Calculated properties

* AuSn₅Se₄ [I4/mmm, tetragonal]: r2SCAN+rVV10 net magnetic moment 0.00 μB/atom
* GdNi₂Al₃ [P6/mmm, hexagonal], (0001) slab: r²SCAN surface energy 1.76 J/m2
* InS [R3m]: HSE06+D3 volume 25.4 Å³/atom; vs measured: InS (Pnnm): volume 23.29 Å³/atom (diffraction)
* BiSbTe2S [R3m]: optB86b-vdW formation energy -0.24 eV/atom
* Hg2CdTeSe2 [Cmc21]: r2SCAN+rVV10 bulk modulus 49 GPa
* SrCa₂₆O₂₇ [Fm3̄m, cubic]: r2SCAN0 formation energy -3.20 eV/atom
* Ba₄ZrO₆ [R3̄c, rhombohedral]: r²SCAN density 6.05 g/cm³, energy above competing phases 53 meV/atom, cohesive energy 5.91 eV/atom
* Zn₂SnSiP₄ [I4̄, tetragonal], Li-on-Zn substitution (Li_Zn): the study of a defect (r2SCAN, against HSE06's band edges) defect's formation energy in mid-gap, under the growth that favours it 0.32 eV
* Ba₃NiTa₂O₉ [P3̄m1, trigonal], (112̄0) slab: r²SCAN surface energy 1.23 J/m2
* HfNiBi [F-43m], no spin: r²SCAN volume 20.0 Å³/atom
* ilmenite-type NaBiO₃: DD-RSH-CAM with spin-orbit coupling theoretical excess of the least direct gap over the band gap by DD-RSH-CAM 0.08 eV
* Er₂(SeO₃)₃ [P1̄, triclinic], (211) slab: r²SCAN surface energy 0.44 J/m2
* ZrNbTe₄ [C2/m, monoclinic]: rev-vdW-DF2 density 6.90 g/cm³, energy above competing phases 42 meV/atom, states at Fermi level 0.59 per eV per atom
* Li3In2 [R-3m], (0001) surface: r²SCAN (remark: on (0001), next to In and Li) barrier to splitting gaseous H2 in r2SCAN 0.358 eV, transition-state energy for splitting H2 in r2SCAN 0.36 eV, energy of H2's fragments side by side in r2SCAN -0.54 eV
* Pb₁₅BiTe₁₆ [Im3̄m, cubic], (110) slab: r²SCAN surface energy 0.30 J/m2
* PtAu₂Sn₄ [C2/m, monoclinic], (201̄) slab: RPBE work function 4.12 eV